Relaxed structures from a DFT study of interstitial O in CdTe (F-43m)

They can include metastable forms and reference structures, such as a clean host or a free molecule. Learned potentials proposed many of the starting structures, and made any amorphous part.

A periodic cell (Cd64OTe64), relaxed in r2SCAN+rVV10 with forces of up to 0.17 eV/Å left:
129
Lattice="-13.0339 0 13.0339 0 13.0339 13.0339 -13.0339 13.0339 0" pbc="T T T"
Cd -3.363 6.389 3.221
Cd -0.012 3.243 3.255
Cd -6.527 9.759 3.252
Cd -9.78 13.03 3.256
Te -4.946 4.8 4.908
Te -8.148 8.131 4.891
Te -11.406 11.396 4.888
Te -14.669 14.641 4.886
Cd -9.785 3.315 6.548
Cd -13.037 6.542 6.528
Cd -6.531 6.494 6.517
Cd -16.286 9.777 6.525
Cd -9.78 9.77 6.518
Cd -3.313 9.754 6.536
Cd -19.522 12.993 6.538
Cd -13.037 13.024 6.522
Cd -6.519 13.034 6.515
Cd -16.309 16.247 6.529
Cd -9.775 16.281 6.523
Cd -13.055 19.457 6.562
Te -8.144 11.393 8.143
Te -8.154 4.909 8.193
Te -4.92 8.113 8.173
Te -11.408 8.153 8.164
Te -14.663 11.397 8.161
Te -17.929 14.633 8.185
Te -11.405 14.646 8.151
Te -14.691 17.842 8.197
Cd -13.041 3.285 9.789
Cd -16.293 6.528 9.775
Cd -9.783 6.549 9.821
Cd -6.557 9.746 9.791
Cd -19.54 9.757 9.795
Cd -13.037 9.781 9.801
Cd -22.808 13.034 9.78
Cd -16.281 13.024 9.81
Cd -9.766 13.03 9.778
Cd -13.036 16.239 9.817
Cd -19.555 16.29 9.794
Cd -16.306 19.526 9.791
Cd -9.746 19.495 9.797
Te -4.778 11.362 11.279
Te -11.418 4.897 11.426
Te -14.667 8.139 11.419
Te -17.923 11.388 11.424
Te -11.403 11.405 11.419
Te -21.192 14.66 11.421
Te -8.108 14.664 11.366
Te -17.943 17.918 11.432
Te -11.4 17.893 11.401
Te -14.653 21.164 11.383
Te -8.195 8.18 11.462
Te -14.657 14.619 11.46
Cd -6.38 13.012 12.869
Cd -9.785 3.27 13.046
Cd -6.544 6.542 13.041
Cd -19.556 13.029 13.038
Cd -16.296 16.285 13.034
Cd -9.743 16.288 12.997
Cd -3.26 16.262 13.004
Cd -13.016 19.549 13.013
Cd -6.517 19.513 13.028
Cd -16.274 22.792 13.021
Cd -13.039 6.526 13.063
Cd -16.297 9.765 13.053
Cd -9.819 9.838 13.145
Cd -13.006 12.995 13.098
Te -8.004 11.461 14.527
Te -14.676 4.852 14.644
Te -4.89 14.641 14.632
Te -11.416 14.736 14.635
Te -14.685 17.957 14.638
Te -14.654 24.426 14.646
Te -17.936 8.116 14.659
Te -11.456 8.161 14.714
Te -21.188 11.39 14.661
Te -14.675 11.371 14.704
Te -24.445 14.649 14.658
Te -17.937 14.664 14.668
Te -21.201 17.937 14.676
Te -8.136 17.886 14.669
Te -17.926 21.194 14.655
Te -11.398 21.168 14.656
Cd -9.541 13.245 16.086
Cd -9.802 6.533 16.311
Cd -13.295 9.545 16.339
Cd -6.527 9.833 16.257
Cd -16.313 13.034 16.291
Cd -3.255 13.034 16.264
Cd -6.535 16.225 16.286
Cd -19.565 16.308 16.291
Cd -13.029 16.375 16.262
Cd -9.759 19.546 16.274
Cd -16.307 19.578 16.284
Cd -13.028 22.806 16.284
O -10.575 11.439 16.546
Te -17.933 11.388 17.918
Te -21.182 14.655 17.917
Te -14.682 14.726 17.864
Te -24.445 17.896 17.924
Te -17.936 17.943 17.909
Te -11.401 17.949 17.928
Te -21.186 21.22 17.895
Te -14.662 21.183 17.919
Te -17.903 24.435 17.915
Te -14.837 7.936 18.003
Te -8.136 14.671 18.001
Te -11.665 11.062 18.083
Cd -13.002 13.169 19.465
Cd -16.3 16.328 19.536
Cd -19.571 19.587 19.52
Cd -22.796 22.718 19.654
Te -14.575 11.381 21.061
Te -17.885 14.644 21.151
Te -11.4 14.685 21.194
Te -21.159 17.916 21.151
Te -14.662 17.929 21.178
Te -24.455 21.074 21.23
Te -17.926 21.175 21.173
Te -21.177 24.416 21.203
Cd -16.194 13.001 22.697
Cd -13.029 9.762 22.791
Cd -19.521 16.289 22.766
Te -14.659 14.636 24.406
Te -17.912 17.906 24.421
Te -21.176 21.149 24.445
Te -24.44 24.419 24.423
Cd -13.031 13.03 26.049
Cd -22.807 22.798 26.056

A periodic cell (Cd64OTe64), relaxed in r2SCAN+rVV10 with forces of up to 0.19 eV/Å left:
129
Lattice="-13.0339 0 13.0339 0 13.0339 13.0339 -13.0339 13.0339 0" pbc="T T T"
Cd -6.541 3.306 3.293
Cd -9.723 6.488 3.341
Cd -13.014 9.759 3.262
Te -4.786 4.904 4.801
Te -8.111 8.273 4.786
Te -11.398 11.417 4.871
Te -14.639 14.655 4.862
Cd -6.324 6.723 6.298
Cd -6.521 0.002 6.521
Cd -3.217 3.288 6.468
Cd -13.027 6.501 6.53
Cd -3.326 9.711 6.483
Cd -16.281 9.778 6.508
Cd -9.735 9.811 6.483
Cd -13.019 13.043 6.499
O -7.886 5.339 6.683
Te -11.376 8.165 8.102
Te -14.644 11.406 8.125
Te -8.132 11.417 8.148
Te -17.876 14.672 8.096
Te -11.395 14.662 8.137
Te -14.64 17.921 8.135
Te -4.892 8.123 8.212
Te -8.492 4.552 8.322
Cd -13.002 9.785 9.741
Cd -16.263 13.052 9.748
Cd -9.831 6.56 9.806
Cd -6.537 9.795 9.803
Cd -0.024 9.762 9.762
Cd -9.768 13.047 9.774
Cd -3.278 12.998 9.763
Cd -19.465 16.276 9.76
Cd -13.014 16.299 9.768
Cd -6.519 16.289 9.77
Cd -16.243 19.528 9.801
Cd -9.78 19.55 9.769
Te -11.432 4.853 11.395
Te -14.635 8.149 11.364
Te -8.153 8.139 11.419
Te -17.907 11.423 11.365
Te -11.393 11.405 11.396
Te -4.896 11.394 11.435
Te -21.185 14.67 11.361
Te -14.642 14.665 11.395
Te -8.144 14.665 11.411
Te -17.901 17.915 11.419
Te -11.399 17.919 11.409
Te -14.645 21.166 11.437
Cd -9.773 3.247 13.015
Cd -13.03 6.521 13.008
Cd -16.263 9.798 12.98
Cd -9.774 9.791 13.042
Cd -13.009 13.047 13.027
Cd -19.541 13.059 12.984
Cd -16.258 16.289 13.041
Cd -9.773 16.297 13.042
Cd -3.288 16.272 13.041
Cd -19.546 19.548 13.041
Cd -9.792 22.774 13.048
Cd -13.046 26.045 13.038
Cd -6.521 13.045 13.053
Cd -13.007 19.548 13.065
Cd -16.287 22.803 13.051
Te -14.633 4.864 14.605
Te -11.405 8.134 14.646
Te -17.892 8.167 14.61
Te -14.65 11.408 14.639
Te -21.197 11.454 14.581
Te -24.437 14.651 14.635
Te -17.921 14.662 14.639
Te -21.184 17.906 14.649
Te -8.147 11.405 14.676
Te -11.392 14.661 14.678
Te -4.919 14.668 14.697
Te -14.646 17.912 14.68
Te -8.144 17.931 14.659
Te -11.378 21.137 14.71
Te -17.92 21.168 14.677
Te -14.661 24.42 14.685
Cd -16.233 6.532 16.199
Cd -19.527 9.858 16.174
Cd -13.021 3.257 16.265
Cd -9.772 6.515 16.278
Cd -13.033 9.775 16.267
Cd -22.805 13.041 16.27
Cd -16.287 13.037 16.262
Cd -9.764 13.041 16.314
Cd -3.264 13.039 16.288
Cd -19.546 16.293 16.28
Cd -13.018 16.293 16.314
Cd -16.28 19.547 16.3
Cd -19.549 22.814 16.298
Te -14.664 8.141 17.897
Te -17.917 11.405 17.895
Te -11.41 11.388 17.91
Te -14.671 14.65 17.911
Te -21.179 14.661 17.907
Te -8.155 14.671 17.944
Te -24.435 17.914 17.904
Te -17.921 17.913 17.918
Te -21.182 21.171 17.916
Te -14.647 21.165 17.931
Te -17.92 24.439 17.925
Te -11.39 17.887 17.96
Cd -13.026 6.521 19.529
Cd -9.78 9.77 19.545
Cd -13.153 12.91 19.513
Cd -19.547 13.04 19.534
Cd -22.805 16.297 19.54
Cd -16.297 16.282 19.546
Cd -19.55 19.55 19.546
Cd -10.024 16.022 19.554
Te -14.743 11.32 21.174
Te -17.923 14.651 21.179
Te -21.18 17.918 21.176
Te -14.668 17.906 21.179
Te -24.444 21.173 21.174
Te -17.916 21.177 21.169
Te -21.183 24.429 21.175
Te -11.592 14.464 21.253
Cd -13.095 16.262 22.834
Cd -16.292 19.552 22.802
Cd -19.545 22.81 22.799
Cd -22.82 26.016 22.839
Te -17.92 17.913 24.429
Te -21.182 21.179 24.425
Te -14.708 14.616 24.458
Te -24.462 24.39 24.456
Cd -19.547 19.558 26.049

A periodic cell (Cd27OTe27), relaxed in r2SCAN+rVV10 with forces of up to 0.38 eV/Å left:
55
Lattice="9.7754 0 -9.7754 0 9.7754 -9.7754 9.7754 9.7754 0" pbc="T T T"
Te 11.377 11.395 -17.951
Te 14.537 14.614 -17.975
Te 17.881 17.889 -17.917
Cd 9.773 6.524 -16.29
Cd 13.003 9.812 -16.291
Cd 9.824 13.068 -16.293
Cd 16.224 13.095 -16.329
Te 15.08 17.551 -15.034
Te 11.393 8.149 -14.665
Te 14.649 11.422 -14.672
Te 17.914 14.641 -14.687
Te 8.205 11.454 -14.635
Te 11.382 14.665 -14.602
O 13.258 18.033 -14.448
Cd 13.003 6.529 -13.014
Cd 9.808 9.799 -13.012
Cd 16.277 9.812 -13.031
Cd 13.071 13.065 -13.019
Cd 19.511 13.054 -13.023
Cd 6.625 6.479 -12.926
Te 4.834 11.282 -11.53
Te 11.389 4.868 -11.401
Te 14.658 8.15 -11.41
Te 8.2 8.163 -11.358
Te 11.422 11.437 -11.393
Te 17.892 11.418 -11.382
Te 8.069 14.65 -11.404
Te 14.662 14.697 -11.373
Te 11.294 17.878 -11.357
Cd 3.272 12.944 -9.869
Cd 3.221 6.542 -9.754
Cd 6.476 9.774 -9.803
Cd 13.077 9.818 -9.79
Cd 19.491 9.76 -9.754
Cd 9.735 13.05 -9.797
Cd 6.523 3.302 -9.741
Cd 9.813 6.519 -9.739
Cd 16.214 6.488 -9.741
Te 11.397 8.224 -8.174
Te 8.068 11.434 -8.188
Te 11.369 14.657 -8.162
Te 8.158 4.91 -8.115
Te 4.855 8.161 -8.146
Te 14.653 11.447 -8.123
Cd 9.705 9.816 -6.567
Cd 6.604 0.139 -6.543
Cd 3.229 3.311 -6.5
Cd 12.85 6.522 -6.534
Cd 6.494 6.552 -6.515
Te 4.869 4.91 -4.883
Te 8.121 8.177 -4.899
Te 11.309 11.466 -4.938
Cd 6.468 3.247 -3.27
Cd 9.688 6.522 -3.254
Cd 12.767 9.789 -3.255

A periodic cell (Cd64OTe64), relaxed in r2SCAN+rVV10 with forces of up to 0.19 eV/Å left:
129
Lattice="-13.0339 0 13.0339 0 13.0339 13.0339 -13.0339 13.0339 0" pbc="T T T"
Cd -0.017 3.187 3.186
Cd -6.48 3.27 3.266
Cd -9.768 6.52 3.258
Te -4.853 4.898 4.897
Te -8.143 8.148 4.885
Te -11.408 11.4 4.88
Te -14.672 14.645 4.876
Cd -6.466 0.037 6.503
Cd -9.764 3.268 6.514
Cd -13.034 6.519 6.517
Cd -6.509 6.522 6.51
Cd -0.168 6.492 6.489
Cd -16.283 9.78 6.515
Cd -9.778 9.779 6.511
Cd -13.032 13.039 6.51
Cd -16.263 16.299 6.521
Te -8.139 4.891 8.145
Te -11.403 8.145 8.145
Te -4.884 8.154 8.13
Te -14.656 11.405 8.146
Te -8.148 11.404 8.138
Te -11.39 14.662 8.133
Te -17.893 14.681 8.156
Te -14.678 17.897 8.2
Cd -6.533 3.243 9.775
Cd -16.282 6.517 9.776
Cd -9.775 6.518 9.775
Cd -3.302 6.514 9.784
Cd -19.497 9.785 9.783
Cd -13.027 9.782 9.775
Cd -6.52 9.78 9.767
Cd -0.239 9.769 9.772
Cd -9.77 13.041 9.771
Cd -16.262 13.053 9.779
Cd -3.298 13.063 9.778
Cd -12.981 16.296 9.782
Cd -6.499 16.279 9.778
Cd -9.639 19.49 9.887
Te -11.404 4.88 11.401
Te -14.654 8.145 11.404
Te -8.141 8.145 11.4
Te -17.883 11.42 11.419
Te -11.398 11.407 11.405
Te -4.902 11.405 11.406
Te -21.198 14.641 11.407
Te -14.636 14.68 11.406
Te -8.147 14.668 11.406
Te -17.953 17.901 11.414
Te -11.395 17.94 11.433
Te -14.754 21.141 11.483
Cd -9.793 3.242 13.036
Cd -13.029 6.515 13.033
Cd -6.543 6.507 13.047
Cd -16.262 9.785 13.045
Cd -9.766 9.78 13.031
Cd -19.547 13.037 13.033
Cd -13.017 13.048 13.032
Cd -6.522 13.042 13.038
Cd -16.288 16.295 13.029
Cd -9.758 16.301 13.05
Cd -9.788 22.798 13.017
Cd -19.495 6.501 13.065
Cd -3.307 9.779 13.065
Cd -13.052 19.562 13.059
Te -14.668 4.874 14.645
Te -21.2 11.4 14.635
Te -24.464 14.588 14.589
Te -14.658 24.425 14.643
Te -11.385 8.135 14.659
Te -17.891 8.156 14.678
Te -14.633 11.414 14.669
Te -8.146 11.406 14.669
Te -17.917 14.664 14.659
Te -11.394 14.67 14.669
Te -4.879 14.656 14.66
Te -21.207 17.906 14.671
Te -14.667 17.911 14.674
Te -8.12 17.92 14.677
Te -17.949 21.162 14.678
Te -11.403 21.177 14.667
Cd -16.262 6.523 16.292
Cd -19.567 9.78 16.269
Cd -12.974 9.796 16.275
Cd -6.516 9.777 16.29
Cd -22.826 13.034 16.269
Cd -16.28 13.044 16.281
Cd -9.758 13.056 16.297
Cd -19.56 16.289 16.285
Cd -13.028 16.299 16.295
Cd -22.849 19.51 16.324
Cd -16.298 19.552 16.295
Cd -13.041 22.81 16.288
Cd -16.283 26.054 16.274
Te -14.664 8.2 17.885
Te -17.949 11.424 17.89
Te -11.398 11.442 17.936
Te -21.206 14.665 17.903
Te -14.664 14.673 17.915
Te -8.121 14.677 17.923
Te -24.527 17.867 17.868
Te -17.925 17.911 17.912
Te -11.399 17.923 17.922
Te -21.168 21.16 17.897
Te -14.663 21.175 17.919
Te -17.913 24.429 17.912
Cd -16.319 9.802 19.517
Cd -9.664 9.906 19.511
Cd -19.574 13.051 19.535
Cd -22.847 16.323 19.504
Cd -16.297 16.299 19.548
Cd -19.539 19.549 19.543
Cd -13.044 13.071 19.563
Te -24.006 20.809 20.815
Te -14.741 11.476 21.137
Te -17.937 14.666 21.159
Te -11.393 14.671 21.182
Te -21.142 17.871 21.156
Te -14.661 17.915 21.178
Te -17.909 21.171 21.173
Te -21.105 24.488 21.203
O -25.828 21.267 21.383
Cd -9.789 13.025 22.807
Cd -13.04 16.289 22.812
Te -24.453 24.311 24.315
Te -14.653 14.635 24.432
Te -17.905 17.904 24.433
Te -21.102 21.192 24.483
Cd -26.04 25.966 25.974
Cd -16.279 16.271 26.054

A periodic cell (Cd27OTe27), relaxed in HSE06 with forces of up to 0.33 eV/Å left:
55
Lattice="9.7754 0 -9.7754 0 9.7754 -9.7754 9.7754 9.7754 0" pbc="T T T"
Te 18.114 17.855 -18.107
Te 11.452 11.449 -17.909
Te 14.675 14.668 -17.892
Cd 16.497 19.49 -16.494
Cd 13.038 9.784 -16.276
Cd 13.044 16.332 -16.254
Te 14.849 17.94 -14.85
Te 11.42 8.104 -14.684
Te 8.188 11.366 -14.733
Te 17.895 14.663 -14.66
Te 14.639 11.419 -14.642
Te 11.392 14.712 -14.634
Cd 9.794 9.762 -13.069
Cd 6.497 12.918 -13.09
Cd 16.278 9.78 -13.042
Cd 13.008 13.075 -13.011
Cd 16.251 16.336 -13.039
O 12.61 17.833 -12.472
Te 17.913 11.436 -11.454
Te 11.419 4.883 -11.417
Te 8.16 8.133 -11.426
Te 14.683 8.105 -11.423
Te 4.886 11.383 -11.375
Te 11.417 11.363 -11.419
Te 8.056 14.492 -11.378
Te 14.623 14.712 -11.395
Te 11.202 17.568 -11.188
Cd 13.072 3.308 -9.776
Cd 9.782 6.52 -9.786
Cd 6.499 9.713 -9.791
Cd 13.066 9.758 -9.79
Cd 9.753 12.929 -9.765
Cd 16.272 13.081 -9.828
Cd 6.522 16.256 -9.785
Cd 3.224 6.349 -9.554
Te 8.15 4.877 -8.168
Te 11.421 8.127 -8.163
Te 14.732 11.361 -8.192
Te 4.86 8.109 -8.125
Te 8.109 11.315 -8.123
Te 11.363 14.458 -8.037
Cd 9.809 3.316 -6.505
Cd 6.507 6.482 -6.528
Cd 9.777 9.714 -6.515
Cd 13.086 12.886 -6.48
Cd 6.524 13.013 -6.514
Cd 9.786 16.246 -6.513
Te 4.892 4.818 -4.904
Te 8.107 8.108 -4.884
Te 11.367 11.35 -4.874
Cd 3.508 0.123 -3.494
Cd 0.013 3.3 -3.286
Cd 3.286 6.49 -3.284
Cd 9.578 6.387 -3.241
Cd 0.105 0.169 -0.094

A periodic cell (Cd27OTe27, charge -1, net moment 1 μB), relaxed in HSE06 with forces of up to 0.17 eV/Å left:
55
Lattice="9.7754 0 -9.7754 0 9.7754 -9.7754 9.7754 9.7754 0" pbc="T T T"
Te 14.659 14.665 -18.016
Te 11.391 11.395 -17.909
Te 17.905 17.944 -17.907
Cd 9.792 6.554 -16.306
Cd 16.004 13.239 -16.004
Cd 13.319 16.086 -15.991
Te 14.651 11.185 -14.652
Te 18.008 14.668 -14.655
Te 11.359 8.144 -14.613
Te 8.171 11.42 -14.621
O 14.665 14.637 -14.637
Te 11.299 14.665 -14.642
Te 14.653 18.143 -14.65
Cd 13.307 13.234 -13.288
Cd 16 16.097 -13.289
Cd 9.796 3.265 -12.986
Cd 13.026 6.519 -13.022
Cd 9.763 9.798 -12.883
Te 8.028 8.078 -11.491
Te 11.482 11.516 -11.482
Te 11.366 4.931 -11.369
Te 14.614 8.146 -11.359
Te 4.898 11.423 -11.359
Te 17.902 11.399 -11.395
Te 8.149 14.654 -11.376
Te 11.396 17.94 -11.395
Te 14.644 14.666 -11.276
Cd 9.761 0.018 -9.767
Cd 12.985 3.268 -9.792
Cd 16.308 6.554 -9.795
Cd 9.76 6.705 -9.762
Cd 6.632 9.803 -9.761
Cd 12.884 9.801 -9.759
Cd 9.762 12.931 -9.762
Cd 6.538 3.263 -9.72
Cd 3.216 6.551 -9.724
Te 8.162 4.928 -8.155
Te 4.903 8.151 -8.162
Te 14.62 11.416 -8.166
Te 11.369 14.653 -8.149
Te 11.486 8.079 -8.035
Te 8.044 11.512 -8.045
Cd 9.762 9.802 -6.635
Cd 6.539 0.118 -6.535
Cd 3.236 3.279 -6.508
Cd 9.736 3.264 -6.532
Cd 6.509 6.53 -6.505
Cd 3.204 9.693 -6.534
Te 4.878 4.888 -4.882
Te 8.167 8.148 -4.903
Te 11.356 11.418 -4.9
Cd 3.215 0.111 -3.213
Cd 6.509 3.28 -3.241
Cd 9.734 6.549 -3.216
Cd 6.537 9.691 -3.206

A periodic cell (Cd27OTe27, charge -2), relaxed in HSE06 with forces of up to 0.12 eV/Å left:
55
Lattice="9.7754 0 -9.7754 0 9.7754 -9.7754 9.7754 9.7754 0" pbc="T T T"
Te 14.666 14.673 -18.112
Te 11.386 11.419 -17.909
Te 17.911 17.939 -17.904
Cd 12.995 9.75 -16.296
Cd 15.969 13.385 -15.964
Cd 13.374 15.974 -15.949
Te 14.663 11.23 -14.658
O 14.678 14.69 -14.67
Te 18.111 14.672 -14.661
Te 11.376 8.181 -14.616
Te 8.156 11.399 -14.616
Te 11.213 14.673 -14.641
Te 14.646 18.135 -14.649
Cd 13.389 13.401 -13.383
Cd 15.95 15.977 -13.363
Cd 13.022 6.547 -13.011
Cd 16.305 9.749 -12.988
Cd 6.511 13.05 -13.009
Cd 9.74 9.779 -12.849
Te 8.003 8.023 -11.511
Te 11.47 11.484 -11.475
Te 11.373 4.936 -11.369
Te 14.622 8.183 -11.369
Te 4.904 11.395 -11.366
Te 17.915 11.422 -11.386
Te 8.16 14.64 -11.368
Te 11.387 17.938 -11.386
Te 14.639 14.67 -11.204
Cd 9.76 0.022 -9.756
Cd 9.749 6.707 -9.755
Cd 6.651 9.767 -9.77
Cd 9.758 12.882 -9.758
Cd 6.522 3.262 -9.703
Cd 3.217 6.553 -9.704
Cd 12.849 9.783 -9.741
Te 14.616 11.394 -8.159
Te 11.364 14.636 -8.159
Te 8.142 4.927 -8.14
Te 4.891 8.165 -8.14
Te 11.498 8.031 -8.013
Te 8.042 11.477 -8.046
Cd 9.767 9.771 -6.649
Cd 6.524 0.092 -6.52
Cd 9.709 3.264 -6.516
Cd 6.496 6.533 -6.492
Cd 0.059 6.563 -6.525
Cd 13.012 13.046 -6.512
Te 4.864 4.885 -4.867
Te 8.142 8.165 -4.89
Te 11.364 11.393 -4.907
Cd 3.221 0.089 -3.221
Cd 0.055 3.265 -3.223
Cd 9.713 6.554 -3.218
Cd 6.538 6.566 -0.051
Cd 3.224 3.262 -0.044

A periodic cell (Cd27OTe27, charge -1, net moment 1 μB), relaxed in HSE06 with forces of up to 0.20 eV/Å left:
55
Lattice="9.7754 0 -9.7754 0 9.7754 -9.7754 9.7754 9.7754 0" pbc="T T T"
Te 14.662 14.649 -18.105
Te 11.392 11.404 -17.92
Te 17.871 17.954 -17.925
Cd 19.517 16.344 -16.317
Cd 15.982 13.247 -16.065
Cd 13.434 16.043 -16.005
Te 14.655 11.199 -14.668
Te 17.934 14.694 -14.656
Te 11.33 8.141 -14.625
Te 8.185 11.429 -14.622
Te 11.377 14.67 -14.644
O 14.766 14.679 -14.621
Te 14.643 18.159 -14.643
Cd 13.419 13.295 -13.288
Cd 15.958 16.133 -13.213
Cd 13.005 6.53 -13.021
Cd 19.503 13.046 -13.007
Cd 9.785 16.321 -13.001
Cd 9.755 9.795 -12.877
Te 8.029 8.068 -11.474
Te 11.482 11.49 -11.469
Te 11.324 4.926 -11.401
Te 14.608 8.161 -11.38
Te 4.89 11.41 -11.379
Te 17.875 11.41 -11.383
Te 8.181 14.65 -11.399
Te 11.397 17.951 -11.379
Te 14.635 14.679 -11.191
Cd 9.747 0.026 -9.764
Cd 12.962 3.265 -9.843
Cd 6.595 9.784 -9.762
Cd 9.761 12.912 -9.771
Cd 6.535 3.269 -9.676
Cd 3.178 6.552 -9.677
Cd 9.762 6.691 -9.741
Cd 12.878 9.784 -9.744
Te 8.172 4.922 -8.116
Te 4.887 8.146 -8.133
Te 14.605 11.412 -8.148
Te 8.053 11.473 -8.063
Te 11.326 14.645 -8.127
Te 11.506 8.049 -8.021
Cd 9.766 9.762 -6.638
Cd 6.537 0.13 -6.519
Cd 3.225 3.281 -6.497
Cd 9.78 3.275 -6.509
Cd 6.501 6.522 -6.485
Cd 3.183 9.708 -6.528
Te 4.863 4.885 -4.868
Te 8.173 8.132 -4.888
Te 11.313 11.428 -4.907
Cd 3.181 0.126 -3.232
Cd 6.512 3.28 -3.241
Cd 6.541 9.705 -3.219
Cd 6.54 6.551 -0.073

A periodic cell (Cd27OTe27), relaxed in DD-RSH-CAM with forces of up to 0.21 eV/Å left:
55
Lattice="9.7754 0 -9.7754 0 9.7754 -9.7754 9.7754 9.7754 0" pbc="T T T"
Te 18.121 17.855 -18.116
Te 11.457 11.451 -17.904
Te 14.675 14.674 -17.887
Cd 16.504 19.487 -16.5
Cd 13.046 16.335 -16.25
Te 14.853 17.942 -14.856
Te 11.414 8.108 -14.681
Te 8.183 11.365 -14.732
Te 17.886 14.671 -14.661
Te 14.644 11.415 -14.647
Te 11.402 14.704 -14.636
Cd 9.781 3.304 -13.065
Cd 9.788 9.764 -13.063
Cd 6.498 12.922 -13.086
Cd 13.014 13.063 -13.015
Cd 16.241 16.337 -13.039
O 12.583 17.858 -12.46
Te 17.907 11.439 -11.454
Te 11.415 4.886 -11.415
Te 8.156 8.131 -11.427
Te 14.68 8.109 -11.417
Te 4.886 11.38 -11.371
Te 11.413 11.367 -11.417
Te 8.058 14.492 -11.373
Te 14.624 14.704 -11.4
Te 11.219 17.57 -11.206
Cd 13.073 3.313 -9.776
Cd 9.781 6.522 -9.785
Cd 6.501 9.713 -9.786
Cd 13.06 9.762 -9.789
Cd 9.752 12.932 -9.759
Cd 16.274 13.075 -9.817
Cd 6.521 16.256 -9.783
Cd 12.999 16.118 -9.572
Te 8.153 4.876 -8.167
Te 11.423 8.127 -8.162
Te 14.729 11.357 -8.184
Te 4.862 8.101 -8.132
Te 8.108 11.321 -8.122
Te 11.361 14.463 -8.037
Cd 9.806 3.309 -6.505
Cd 6.509 6.482 -6.525
Cd 9.774 9.713 -6.518
Cd 3.268 9.773 -6.503
Cd 13.083 12.892 -6.481
Cd 6.524 13.017 -6.515
Cd 9.783 16.248 -6.512
Te 4.891 4.821 -4.901
Te 8.117 8.101 -4.883
Te 11.363 11.349 -4.874
Cd 3.504 0.112 -3.491
Cd 3.283 6.495 -3.282
Cd 6.505 9.773 -3.271
Cd 9.594 6.373 -3.242
Cd 0.118 0.17 -0.104

A periodic cell (Cd27OTe27, charge -1, net moment 1 μB), relaxed in DD-RSH-CAM with forces of up to 0.20 eV/Å left:
55
Lattice="9.7754 0 -9.7754 0 9.7754 -9.7754 9.7754 9.7754 0" pbc="T T T"
Te 14.665 14.664 -18.006
Te 11.393 11.403 -17.908
Te 17.905 17.945 -17.905
Cd 9.775 6.538 -16.299
Cd 16.014 13.2 -16.034
Cd 13.296 16.144 -16.037
Te 14.654 11.188 -14.654
Te 17.966 14.667 -14.662
Te 11.353 8.143 -14.623
Te 8.176 11.426 -14.622
Te 11.342 14.666 -14.638
O 14.658 14.718 -14.641
Te 14.653 18.161 -14.648
Cd 13.296 13.194 -13.259
Cd 16.019 16.148 -13.254
Cd 9.775 3.28 -13.002
Cd 13.022 6.526 -13.019
Cd 9.757 9.791 -12.898
Te 8.032 8.065 -11.491
Te 11.474 11.492 -11.473
Te 11.365 4.921 -11.373
Te 14.622 8.147 -11.357
Te 4.899 11.421 -11.351
Te 17.904 11.407 -11.395
Te 8.16 14.652 -11.373
Te 11.396 17.942 -11.393
Te 14.639 14.667 -11.291
Cd 9.76 0.019 -9.764
Cd 12.996 3.276 -9.784
Cd 9.76 6.671 -9.76
Cd 6.622 9.79 -9.766
Cd 12.899 9.792 -9.754
Cd 9.763 12.928 -9.762
Cd 6.528 3.274 -9.731
Cd 3.218 6.539 -9.733
Te 4.897 8.15 -8.164
Te 14.621 11.419 -8.169
Te 11.36 14.652 -8.152
Te 8.159 4.92 -8.146
Te 8.053 11.488 -8.053
Te 11.49 8.066 -8.035
Cd 9.768 9.789 -6.622
Cd 6.544 0.122 -6.537
Cd 3.233 3.278 -6.51
Cd 9.755 3.278 -6.517
Cd 6.505 6.531 -6.502
Cd 3.197 9.697 -6.544
Te 4.874 4.888 -4.878
Te 8.171 8.144 -4.897
Te 11.345 11.422 -4.899
Cd 3.208 0.118 -3.209
Cd 6.51 3.28 -3.235
Cd 9.754 6.534 -3.223
Cd 6.549 9.695 -3.199
Cd 6.533 6.542 -0.011

A periodic cell (Cd27OTe27, charge -2), relaxed in DD-RSH-CAM with forces of up to 0.20 eV/Å left:
55
Lattice="9.7754 0 -9.7754 0 9.7754 -9.7754 9.7754 9.7754 0" pbc="T T T"
Te 14.666 14.673 -18.115
Te 11.386 11.42 -17.91
Te 17.911 17.939 -17.904
Cd 12.993 9.749 -16.297
Cd 15.962 13.391 -15.958
Cd 13.381 15.967 -15.943
Te 14.664 11.226 -14.659
O 14.677 14.688 -14.669
Te 18.115 14.673 -14.661
Te 11.374 8.185 -14.612
Te 8.159 11.397 -14.612
Te 11.209 14.673 -14.642
Te 14.646 18.138 -14.649
Cd 13.395 13.406 -13.389
Cd 15.943 15.969 -13.37
Cd 13.021 6.548 -13.01
Cd 16.306 9.748 -12.987
Cd 6.512 13.049 -13.008
Cd 9.741 9.779 -12.843
Te 7.992 8.012 -11.522
Te 11.484 11.498 -11.489
Te 11.37 4.94 -11.366
Te 14.619 8.186 -11.366
Te 4.907 11.393 -11.363
Te 17.916 11.423 -11.386
Te 8.163 14.637 -11.366
Te 11.387 17.939 -11.386
Te 14.639 14.67 -11.201
Cd 9.759 0.022 -9.756
Cd 9.749 6.712 -9.755
Cd 6.657 9.766 -9.77
Cd 9.758 12.875 -9.759
Cd 6.523 3.261 -9.703
Cd 3.216 6.554 -9.703
Cd 12.843 9.782 -9.742
Te 14.613 11.392 -8.162
Te 11.361 14.634 -8.162
Te 8.145 4.931 -8.143
Te 4.894 8.168 -8.143
Te 11.509 8.02 -8.002
Te 8.03 11.489 -8.034
Cd 9.767 9.77 -6.655
Cd 6.524 0.092 -6.521
Cd 9.708 3.263 -6.517
Cd 6.497 6.533 -6.492
Cd 0.06 6.564 -6.526
Cd 13.011 13.045 -6.513
Te 4.864 4.885 -4.867
Te 8.145 8.168 -4.893
Te 11.362 11.39 -4.91
Cd 3.221 0.089 -3.22
Cd 0.056 3.264 -3.222
Cd 9.713 6.555 -3.217
Cd 6.538 6.567 -0.051
Cd 3.223 3.261 -0.045
